{"formula": "cristobalite-type BPO₄", "sg": "I-4, no. 82", "xc": "PBE+D3(BJ)", "average volume per atom [Å³ per atom]": 10, "experiment": "volume 10.38 Å³/atom (diffraction)"}
{"formula": "BaSrZr₂O₆ (barium strontium zirconium oxide)", "sg": "P4/mmm, no. 123", "xc": "LDA", "average volume per atom [Å³ per atom]": 14}
{"formula": "wurtzite HgTe", "sg": "P6₃mc, no. 186", "case": "(11-20) in-plane biaxial strain of +0.75%", "xc": "LDA", "average volume per atom [Å³ per atom]": 34, "experiment": "unstrained HgTe (F-43m): volume 33.50 Å³/atom (diffraction)"}
{"formula": "Cd4Se3Te", "sg": "P3m1", "xc": "LDA", "average volume per atom [Å³ per atom]": 29}
{"formula": "LiAlSe₂ (lithium aluminum selenide)", "sg": "R-3m, no. 166", "xc": "LDA", "average volume per atom [Å³ per atom]": 18}
{"formula": "intermetallic TaWMo₂", "sg": "P2/m, no. 10", "case": "(001) in-plane biaxial strain of +1%", "xc": "EAM (force field)", "average volume per atom [Å³ per atom]": 16}
{"formula": "Ga4Sb3P", "sg": "P-43m", "xc": "r²SCAN", "average volume per atom [Å³ per atom]": 26}
{"formula": "TaVSe5", "sg": "I4mm", "xc": "PET-MAD-S 1.6 (machine-learned potential)", "average volume per atom [Å³ per atom]": 37}
{"formula": "intermetallic La₅In₃", "sg": "P6₃/mcm, no. 193", "xc": "PBE", "average volume per atom [Å³ per atom]": 34}
{"formula": "NaBS₂", "sg": "P2₁/c, no. 14", "case": "(001) in-plane biaxial strain of +1.5%", "xc": "PBEsol", "average volume per atom [Å³ per atom]": 25, "experiment": "unstrained NaBS2 (R-3c): volume 20.65 Å³/atom (diffraction)"}
{"formula": "laitakarite (Bi4Se3)", "sg": "R-3m", "case": "+1% biaxial strain in the (11-20) plane", "xc": "PET-OMat-S+D3(BJ) (machine-learned potential)", "average volume per atom [Å³ per atom]": 30, "experiment": "unstrained Bi4Se3 (R-3m): volume 30.08 Å³/atom (diffraction)"}
{"formula": "LiCd₅O₃F₅", "sg": "R3m, no. 160", "case": "(0001) in-plane biaxial strain of -1%", "xc": "SevenNet-l3i5+D3(BJ) (machine-learned potential)", "average volume per atom [Å³ per atom]": 15}
{"formula": "InGa3Al2N6", "sg": "P3m1", "case": "+0.75% biaxial strain in the (0001) plane", "xc": "PET-OMAD-S (machine-learned potential)", "average volume per atom [Å³ per atom]": 12}
{"formula": "InGa₃Se₂S₂", "sg": "P3m1, no. 156", "xc": "optB88-vdW", "average volume per atom [Å³ per atom]": 25}
{"formula": "TaO4", "sg": "P4/mcc", "xc": "r²SCAN", "average volume per atom [Å³ per atom]": 11}
{"formula": "NiCu5", "sg": "C2/m", "case": "+2% biaxial strain in the (001) plane", "xc": "LDA", "average volume per atom [Å³ per atom]": 11}
{"formula": "Hf₃NbS₈ (hafnium niobium sulfide)", "sg": "Pm-3m, no. 221", "case": "at a pressure of 4.5 GPa", "xc": "PBEsol", "average volume per atom [Å³ per atom]": 18}
{"formula": "trigonal Te", "xc": "PET-MAD-S 1.6+D3(BJ) (machine-learned potential)", "average volume per atom [Å³ per atom]": 35, "experiment": "volume 34.00 Å³/atom (diffraction)"}
{"formula": "In₂AlAsSb₂", "sg": "P3m1, no. 156", "case": "at a pressure of 2 GPa", "xc": "SevenNet-l3i5+D3(BJ) (machine-learned potential)", "average volume per atom [Å³ per atom]": 30}
{"formula": "Mn3PtTe4", "sg": "C2/m", "case": "spins ferromagnetic", "xc": "LDA", "average volume per atom [Å³ per atom]": 20}
{"formula": "Sc₃CoC₄ (scandium cobalt carbide)", "sg": "Immm, no. 71", "case": "(001) in-plane biaxial strain of +1%", "xc": "PBE", "average volume per atom [Å³ per atom]": 11, "experiment": "unstrained Sc3CoC4 (Immm): volume 11.11 Å³/atom (293 K, diffraction)"}
{"formula": "NbTaN₂ (niobium tantalum nitride)", "sg": "P-3m1, no. 164", "xc": "PBE", "average volume per atom [Å³ per atom]": 11}
{"formula": "CuAu-type InGaAs₂", "xc": "LDA", "average volume per atom [Å³ per atom]": 25}
{"formula": "PtPdNi2Si4", "sg": "Pm", "case": "+2.4% biaxial strain in the (001) plane", "xc": "r²SCAN", "average volume per atom [Å³ per atom]": 14}